Computed values

| crystal | symmetry | system | method | remark | result | measured |
|---|---|---|---|---|---|---|
| ordered AlP0.5As0.5 | P3m1 | strained +3.6% in shear between [1-100] and [0001] | PBE | doubtful | electron effective mass 0.32 m₀ | - |
| alpha-quartz SiO2 | P3_221 | under biaxial strain of +1.6% in the (0001) plane, other dimensions fixed | non-SCC DFTB (tight binding) | - | strain energy 1.445 meV atom⁻¹; ⟨σ∥⟩ (tension positive) 1.165 GPa | - |
| ordered MoS1.5Se0.5 | P3m1 | - | GW (G0W0@LDA) | doubtful | calculated VBM–CBM gap 1.22 eV | MoS1.5Se0.5 (alloy, P63/mmc): optical gap = 1.79 eV (1 layer, photoluminescence) |
| ordered W0.5Mo0.5O3 | P4mm | - | PET-MAD-S 1.6 (machine-learned potential) | - | lowest zone-centre optic mode frequency (negative when imaginary) -177.6 cm-1 | - |
| Ti3HfCP3 | R3m | -4.5% strain along [0001], no Poisson relaxation | PET-OMat-S (machine-learned potential) | - | strain energy 23.57 meV atom⁻¹; uniaxial stress (tension positive) -11.54 GPa | - |
| IrO2 | P42/mnm | -0.75% biaxial strain in the (001) plane | PBEsol | without LO-TO splitting | highest optical phonon frequency at Γ 774 cm-1 | unstrained IrO2 (rutile, P42/mnm): highest zone-centre phonon = 752 cm⁻¹ (Raman scattering) |
| Pb2MnHgO4 | P4/mmm | at 5 GPa | mBJ | - | largest atomic spin magnetic moment 2.498 μ_B | - |
| ordered Ge0.625Si0.375 | P3m1 | - | TPSS | - | V/N 22.3 Å³/atom | - |
| La2Mn2I | P-6m2 | strained +1.5% in shear between [1-100] and [0001] | LDA | - | calculated VBM–CBM gap 0.00 eV | - |
| Ti2Ta2Ru5Al | Amm2 | +2% [001] uniaxial strain | MACE-MPA-0 (machine-learned potential) | - | strain energy 4.559 meV atom⁻¹; uniaxial stress (tension positive) 4.892 GPa | - |
| Ag2PbSnS4 | C2/m | -0.8% [100] uniaxial strain | PBEsol | - | V/N 20.1 Å³/atom | - |
| SnSi2 | P-3m1 | - | PBEsol | - | ρ_calc 4.057 g/cc; average nearest-neighbor distance 2.451 Å; unit-cell parameter a 3.989 Å; unit-cell parameter c 10.39 Å; average Sn-site bond length (4 nearest neighbors) 2.697 Å | - |
| α-Si3N4 | - | +1.5% [1-100] uniaxial strain | GFN1-xTB (tight binding) | doubtful | hole eff. mass (directional harmonic avg.) 2.364 m₀ | - |
| TiHf2TaO8 | Pmmm | - | LDA | doubtful | density of electronic states g(E) within roughly 0.4 eV on either side of the Fermi level 0.316 states/eV per atom | - |
| CdHgSTe | P3m1 | +1% uniaxial strain along [0001], other dimensions held | r²SCAN+SOC | - | strain energy 0.768 meV atom⁻¹; uniaxial stress (tension positive) 0.817 GPa | - |
| ordered AlSe0.5S0.5 | - | two-dimensional (2D) nanosheet | PBE | - | IP 6.02 eV | - |
| AgInAsCl | I2_12_12_1 | - | PBE | - | unit-cell parameter a 6.275 Å; unit-cell edge length b 6.712 Å; unit-cell parameter c 11.32 Å; ρ_calc 4.640 g/cc; average nearest-neighbor distance 2.594 Å; shortest Ag nearest-neighbour distance 2.538 Å | - |
| ScPb2TaO6 | Pmm2 | - | r2SCAN | - | V/N 13.8 Å³/atom | - |
| Ba2LaRuO6 | R-3 | - | mBJ | - | net magnetic moment μ 0.30 μB per atom | - |
| AlBNP | P-6m2 | - | r²SCAN+D3(BJ)+SOC | without LO-TO splitting | highest optical phonon frequency at Γ 1046 cm-1 | - |
| ordered Hf0.25Ti0.75O2 | C2/m | - | GFN1-xTB (tight binding) | - | calculated VBM–CBM gap 1.41 eV | - |
| Zn2AsI | R-3m | - | PET-MAD-S 1.6 (machine-learned potential) | without LO-TO splitting | highest optical phonon frequency at Γ 146 cm-1 | - |
| pyrite PdSe2 | - | -0.8% [110] uniaxial strain | PBEsol | - | calculated VBM–CBM gap 0.00 eV | unstrained PdSe2 (Pbca): band gap = 0.4 eV (thermal gap) |
| t-ZrO2 | - | - | GLLB-SC | - | calculated Eg (direct) 7.259 eV | ZrO2 (tetragonal, P42/nmc): smallest direct gap = 5.87 eV (film, nanostructure, 5 nm layers in Al2O3 nanolaminate, Al2O3 absorption subtracted, optical transmission and reflection) |
| ZrSnTe4 | I-4 | - | PBEsol | - | heat of formation -0.22 eV atom⁻¹ | - |
| Mg3RuC4 | Immm | - | vdW-DF | - | calculated VBM–CBM gap 0.00 eV | - |
| Sr2ZrSnO6 | I4/m | (110)-plane biaxial strain: -2% | PBE | doubtful | hole eff. mass (directional harmonic avg.) 2.350 m₀ | - |
| ordered Sn0.375Si0.625 | C2/c | -3.6% [100] uniaxial strain | PBE0@PBE | - | calculated Eg (direct) 1.406 eV | - |
| ordered Ge0.125Si0.875 | P-43m | (001)-plane biaxial strain: -1.5% | PET-OMat-S (machine-learned potential) | - | lowest zone-centre optic mode frequency (negative when imaginary) 120.0 cm-1 | - |
| fluorite-type CoSi2 | Fm-3m | -1.5% biaxial strain in the (110) plane | PBE | - | density of electronic states g(E) within roughly 0.2 eV on either side of the Fermi level 0.335 states/eV per atom; average vF 7.495 10⁵ m/s | - |
| Ba2Ag2PSb | P-6m2 | - | SevenNet-0 (machine-learned potential) | without LO-TO splitting | highest optical phonon frequency at Γ 149 cm-1 | - |
| LiCuSb | P6_3mc | - | PBEsol | doubtful | density of electronic states g(E) within roughly 0.2 eV on either side of the Fermi level 0.339 states/eV per atom | - |